{"formula": "trigonal Ca2CdTe3", "sg": "No. 164", "xc": "PBEsol", "static dielectric constant": 19.0}
{"formula": "scheelite-type HfSiO4", "sg": "I41/a", "case": "+1.2% biaxial strain in the (110) plane", "xc": "r2SCAN", "static dielectric constant": 14.4, "measured": "unstrained HfSiO4 (I41/amd): static permittivity 9.71 (powder, LCR meter at 1 MHz)"}
{"formula": "monoclinic FrAu2CuSe2", "sg": "No. 12", "case": "at the lattice parameters of FrAu2CuS2", "xc": "PBEsol", "static dielectric constant": 8.8}
{"formula": "α-magnesium sesquicarbide", "case": "[001]–[010] shear strain: +4.5%", "xc": "PBEsol", "static dielectric constant": 10.7}
{"formula": "orthorhombic ordered Mg0.5Cd0.25Zn0.25Te", "sg": "No. 25", "case": "[010]–[100] shear strain: +3.38%", "xc": "PBEsol", "static dielectric constant": 9.7}
{"formula": "KAlSbH", "sg": "R3m", "case": "-1% biaxial strain in the (0001) plane", "xc": "r2SCAN", "static dielectric constant": 8.9}
{"formula": "BiSO3F", "sg": "P21/m", "xc": "r2SCAN", "static dielectric constant": 17.1}
{"formula": "cubic Cs2NaGaF6", "sg": "No. 225", "xc": "GAM", "static dielectric constant": 7.9}
{"formula": "Li2HgBr4", "sg": "I-42m", "case": "at 1 GPa", "xc": "r2SCAN", "static dielectric constant": 6.6}
{"formula": "SrMg5As4", "sg": "P-3m1", "xc": "PBEsol", "remark": "doubtful", "static dielectric constant": 19.2}
{"formula": "TeO3", "sg": "R-3c", "case": "-1.5% biaxial strain in the (11-20) plane", "xc": "PBEsol", "static dielectric constant": 14.4}
{"formula": "orthorhombic ordered K0.5Rb0.5AgO2", "sg": "No. 38", "xc": "PBEsol", "static dielectric constant": 6.9}